Computed values

According to r2SCAN+U+rVV10, cubic Fe3Na4Ge3O12Cl (P-43n) has a largest atom-resolved magnetic moment of 3.81 μ_B, a magnetization of 0.00 T and an E(lowest non-FM order) − E(FM) of -6 meV per magnetic atom. According to hybrid DFT (HSE06), AlNb3O6 (P6322) has a calculated band gap of 2.03 eV. At the r2SCAN+rVV10 level, the monoclinic Ir2RhS4 (100) surface (C2/m) shows a surface energy per unit area of 0.99 J/m^2. According to hybrid DFT (HSE06), orthorhombic CaSrBN2Cl (Pnma) has a calculated band gap of 4.41 eV. At the DFT (r2SCAN) level, cubic ZrSc3As4 (Pm-3m) shows a net magnetization of 0.00 μB per atom. At the vdW-DF3-opt2 level, trigonal Ga2S3 (P321) shows a net magnetization of 0.00 μB per atom. According to DFT (r2SCAN), a neutral vacancy on the S sublattice (V_S) in perovskite HfBaS3 has a total magnetic moment difference (cell with one vacancy minus perfect cell) of 0.00 μ_B. At the DFT (r2SCAN) level, the tetragonal TiSbTe (111) surface (P4/nmm) shows a surface energy per unit area of 0.21 J/m^2. According to DFT (r2SCAN), triclinic CuGeP14 (P-1) has a volume of 22.6 A^3/atom. At the r2SCAN+rVV10 level, triclinic KTeOF5 (P1) shows a self-trapped hole (STH) binding energy of 1.40 eV and a self-trapped hole (STH) level above Ev of 2.93 eV. At the DFT (r2SCAN) level, triclinic Zr2Hf3Mg2O12 (P-1) shows a calculated density of 7.23 g/cm^3, a ΔE vs. competing phases of 41 meV per atom and a cohesive energy of 7.14 eV per atom. At the DFT (r2SCAN) level, rhombohedral SnHfN2 (R3m) shows an enthalpy of formation of -0.78 eV per atom. According to r2SCAN+rVV10, ErNb4Se8 (P63/mmc) has a volume of 22.6 A^3/atom. At the DFT (r2SCAN) level, GdZr6TaO16 (I-4m2) shows a volume of 11.4 A^3/atom. At the DFT (r2SCAN) level, tetragonal AuPt4Fe5 (P4/m) shows a net magnetization of 1.74 μB per atom. At the DFT (r2SCAN) level, trigonal Mo7Li5Si4N18 (P3m1) shows a calculated band gap of 0.00 eV. According to DFT (r2SCAN), cubic GaVFe2 (Fm-3m) has a G of 97 GPa and an E-modulus of 242 GPa. According to r2SCAN+U, mullite-type Fe4Bi2O9 has a net magnetization of 0.00 μB per atom. At the r2SCAN+D4 level, the (010) surface of GeTe (Pca21) (remark: perhaps lowered by a distortion) shows a surface energy per unit area of 0.35 J/m^2. According to r2SCAN+rVV10, CsHf4N5 (R-3m) has a G of 101 GPa and an E-modulus of 253 GPa. In the lab, Ir2LaSi2 (I4/mmm) shows a volume of 17.18 Å³/atom (diffraction). At the DFT (r2SCAN) level, tetragonal Ir2LaSi2 (I4/mmm) shows a volume of 17.7 A^3/atom. At the DFT (r2SCAN) level, the rhombohedral Sc4P3 (01-15) surface (R-3m) shows a surface energy per unit area of 0.96 J/m^2. According to r2SCAN+U, monoclinic WFe5Sr9O21 (Cm) (remark: the magnetic order is undecided) has a largest atom-resolved magnetic moment of 3.85 μ_B, a magnetization of 0.00 T, an absolute value of the spin polarization at EF of 0.00 % and an E(lowest non-FM order) − E(FM) of -37 meV per magnetic atom. According to DFT (r2SCAN), trigonal V4Ta2O9 (P-3c1) has a net magnetization of 0.00 μB per atom.